r2SCAN gives B19 TiPd in Pmma a formation energy per atom of -0.55 eV atom⁻¹.
r2SCAN gives Rh6IrZn in C2/m a 400–700 nm absorption cross section per volume of a sphere in water in the small-particle limit of 7.3 μm²/μm³ and a 700–1350 nm absorption cross section per volume of a sphere in water in the small-particle limit of 1.5 μm²/μm³.
HSE06 gives Cu$_2$GeSe$_3$ in Cc a theoretical minimum vertical gap between the valence and conduction bands of 0.46 eV, a theoretical E$_g$ (with SOC) of 0.40 eV and a theoretical E$_g$^dir (with SOC) of 0.42 eV. Experiment gives it a band gap of 0.81 eV (300 K, optical absorption edge).
r2SCAN+rVV10 predicts that monoclinic MnSb$_2$S$_4$ has a maximum integrated spin magnetization within an atomic sphere of 4.31 μB.